DFT results

face-centered cubic Ir, under an applied pressure of 4 GPa / GFN1-xTB (tight binding) / volume: 15.0 Å³ per atom [experimental value: Ir (Fm-3m) at ambient pressure: volume 14.15 Å³/atom (diffraction)]
cubic TiO2 (Fm-3m) / DFT-PBE / hole mass (harmonic mean over directions): 0.573 m_e / shear modulus (Hill average): 82.27 GPa / Young's modulus (Hill average): 222.2 GPa / elastic constant C11: 590.4 GPa / elastic constant C12: 75.89 GPa [experimental value: TiO2 (anatase, I41/amd): hole mass 0.8 m_e (298 K); TiO2 (rutile, P42/mnm): shear modulus 109.48 GPa (single crystal, 298 K, Hill average from single-crystal constants, Brillouin scattering); TiO2 (tetragonal): Young's modulus 280 GPa]
K3HI2 (P4/mmm) / PBE+D3(BJ) / calculated smallest direct gap: 3.596 eV
NiAs-type TiAs (P63/mmc), +1.6% biaxial strain in the (0001) plane / DFT (LDA) / density of states within about 0.2 eV of the Fermi level: 0.779 states/eV per atom / mean Fermi velocity: 2.981 10⁵ m/s / energy relative to the unstrained cell: 4.131 meV/atom / mean in-plane stress, positive in tension: 2.530 GPa
TaS2, sheet / DFT-PBEsol / lowest optical phonon at the zone centre (negative if imaginary): 224.9 cm⁻¹
ordered InCl0.5I0.5 (P4/mmm) / DFT-r2SCAN / elastic constant C13: 6.88 GPa / elastic constant C33: 38.26 GPa / elastic constant C44: 1.58 GPa / Poisson's ratio (Hill average): 0.364
Hf2NS (P4/mmm) / DFT-PBE / density of states within about 0.2 eV of the Fermi level: 0.516 states/eV per atom / mean Fermi velocity: 8.062 10⁵ m/s
ordered Sc0.5Al0.5N (P4/mmm) / PET-OMAD-S (machine-learned potential) (remark: without LO-TO splitting) / top optical phonon: 624 cm⁻¹
Ga3AlP2As2 (Pm), (001)-plane biaxial strain: +1.6% / DFT-PBE / energy relative to the unstrained cell: 5.142 meV/atom / mean in-plane stress, positive in tension: 2.370 GPa
In2AlSb3 (P3m1), -1% [11-20] uniaxial strain / DFT-PBE / calculated band gap: 0.00 eV
Li3SbS4 (P-43m) / DFT-PBE / lattice constant a: 6.171 Å / density: 1.914 g/cm³ / mean distance to the nearest neighbour: 2.436 Å
ordered Ge0.875Si0.125 (Amm2), under +2.25% shear between [001] and [100] / PET-OMAD-S (machine-learned potential) (remark: without LO-TO splitting) / top optical phonon: 378 cm⁻¹
Ge2BiSb3Te8 (Pm), under +6.75% shear between [100] and [010] / HSE03 / calculated band gap: 0.00 eV
TaTi2C3 (Immm) / PET-MAD-S 1.6 (machine-learned potential) / volume: 10.5 Å³ per atom
PbHgS2 (R-3m) / PET-MAD-S 1.6 (machine-learned potential) (remark: doubtful: the cell is unstable against strain in DFT) / elastic constant C11: 77.91 GPa / elastic constant C12: 67.49 GPa / elastic constant C13: 49.00 GPa / elastic constant C33: 89.96 GPa / elastic constant C44: -3.17 GPa
Ba2PbSnO6 (P4/mmm) / PW91 / energy of formation: -2.04 eV per atom